{"formula": "ordered Mg0.4Zn0.6O", "sg": "Imm2", "case": "+2.4% (010) biaxial strain", "xc": "RPBE", "calculated band gap Eg [eV]": 1.57, "measured": "Mg0.4Zn0.6O (alloy, wurtzite, P63mc): optical gap 4.35 eV (film, 298 K, direct-gap plot, excitonic edge, barrier layer, optical transmittance)"}
{"formula": "YZn5", "sg": "P6/mmm", "xc": "PBEsol", "mass per unit volume [g cm⁻³]": 7.144, "mean nearest-neighbour (NN) spacing [angstrom]": 2.624, "unit cell dimension a [angstrom]": 5.209, "unit cell dimension c [angstrom]": 4.113, "mean first-shell distance at the Zn site [angstrom]": 2.567, "measured": "a = 5.185, c = 4.382 Å (diffraction)"}
{"formula": "VTaLi2S6", "sg": "R3", "xc": "PBEsol", "mass per unit volume [g cm⁻³]": 4.132, "mean nearest-neighbour (NN) spacing [angstrom]": 2.301, "unit cell dimension a [angstrom]": 6.154, "unit cell dimension c [angstrom]": 16.11, "mean first-shell distance at the S site [angstrom]": 2.395}
{"formula": "CeO", "sg": "Fm-3m", "xc": "SevenNet-0 (machine-learned potential)", "mean atomic volume [Å³/atom]": 15.5}
{"formula": "GeC7", "sg": "P-43m", "case": "+1% equibiaxial strain in (001), other strain components zero", "xc": "PET-MAD-S 1.6+D3(BJ) (machine-learned potential)", "energy relative to the unstrained structure [meV atom⁻¹]": 3.823, "average of the two in-plane principal stresses (tension taken as positive) [GPa]": 8.482}
{"formula": "PbMgRh2Li4", "sg": "R3m", "xc": "PBE", "mean atomic volume [Å³/atom]": 16.0}
{"formula": "H2MnFeO4", "sg": "Pmc2_1", "case": "ε = -1.5% along [010], all other strain components zero", "xc": "PBEsol", "remark": "doubtful: the cell isn't fully relaxed", "near-Fermi-level density of states (DOS, window half-width ≈ 0.4 eV) [states/eV per atom]": 0.463, "spin polarization near the Fermi level [%]": -37.32, "maximum local spin moment [Bohr magnetons]": 3.359, "energy relative to the unstrained structure [meV atom⁻¹]": 29.67, "uniaxial stress σ (positive in tension) [GPa]": -4.759}
{"formula": "Bi2In3Ag3", "sg": "Pm", "case": "under an applied pressure of 1.5 GPa", "xc": "PBE", "near-Fermi-level density of states (DOS, window half-width ≈ 0.2 eV) [states/eV per atom]": 0.408}
{"formula": "TaCu", "sg": "Pm-3m", "case": "started as P4/mmm", "xc": "r2SCAN", "total energy with respect to the CuPt structure type [meV atom⁻¹]": -113.4}
{"formula": "MnLi4F8", "sg": "P2", "xc": "r2SCAN", "calculated E_CBM − E_VBM over the mesh k-points only (may exceed the true Eg, taken as 0 if below 0.1 eV) [eV]": 3.03}
{"formula": "ordered Ga0.2Al0.8As", "sg": "R3m", "case": "+1.2% (0001) biaxial strain", "xc": "GFN1-xTB (tight binding)", "mean atomic volume [Å³/atom]": 22.5}
{"formula": "Bi4P3Cl3", "sg": "Cm", "xc": "MACE-MPA-0 (machine-learned potential)", "formation enthalpy [eV per atom]": -0.34}
{"formula": "NiPtGe", "sg": "Pm", "xc": "PBEsol", "minimum first-shell coordination distance d_min of Pt [angstrom]": 2.405, "maximum distance from Pt to its first-shell neighbors [angstrom]": 2.990}
{"formula": "ordered Sn0.5Ge0.25Si0.25", "sg": "Pm", "xc": "WC", "mean atomic volume [Å³/atom]": 28.1}
{"formula": "Ti2Zr3HfN6", "sg": "Cm", "xc": "r2SCAN", "near-Fermi-level density of states (DOS, window half-width ≈ 0.4 eV) [states/eV per atom]": 0.377}
{"formula": "Ba3BPO3", "sg": "P6_3/mmc", "xc": "SevenNet-0 (machine-learned potential)", "GH [GPa]": 23.40, "E_Hill [GPa]": 59.96, "elastic tensor component C11 [GPa]": 90.69, "elastic tensor component C12 [GPa]": 34.47, "elastic tensor component C13 [GPa]": 26.31, "elastic tensor component C33 [GPa]": 63.77}
{"formula": "CuCo2Ni3", "sg": "C2/m", "xc": "EAM (force field)", "remark": "without LO-TO splitting", "highest Γ-point phonon frequency [cm^-1]": 313}
{"formula": "CdCoFeCr", "sg": "F-43m", "xc": "PET-OMat-S (machine-learned potential)", "B0 [GPa]": 133}
{"formula": "VHfO4", "sg": "P2_1/c", "case": "+1.6% axial strain in the [010] direction", "xc": "PBEsol", "unit cell dimension a [angstrom]": 5.478, "b-axis length [angstrom]": 4.767, "unit cell dimension c [angstrom]": 5.497, "mass per unit volume [g cm⁻³]": 7.377, "mean nearest-neighbour (NN) spacing [angstrom]": 1.938, "minimum first-shell coordination distance d_min of O [angstrom]": 1.903}
{"formula": "ordered In0.5Ga0.5Se", "sg": "P-6m2", "case": "constrained to the InGaS2 lattice", "xc": "PBE+D3(BJ)", "B0 [GPa]": 57}
{"formula": "NaBH8O7", "sg": "P-1", "case": "+1% biaxial strain in the (001) plane", "xc": "PBE+D3(BJ)", "calculated band gap Eg [eV]": 3.97}
{"formula": "gallium nitride", "case": "+0.75% (0001) biaxial strain", "xc": "PBEsol", "energy relative to the unstrained structure [meV atom⁻¹]": 1.598, "average of the two in-plane principal stresses (tension taken as positive) [GPa]": 3.126}
{"formula": "Na6SbBi", "sg": "P-6m2", "case": "+0.5% axial strain in the [1-100] direction", "xc": "PBE", "mean atomic volume [Å³/atom]": 30.8}
{"formula": "ordered Mg0.25Cd0.25Zn0.5O", "sg": "Amm2", "case": "-1.2% (001) biaxial strain", "xc": "PBE", "remark": "without LO-TO splitting", "highest Γ-point phonon frequency [cm^-1]": 563}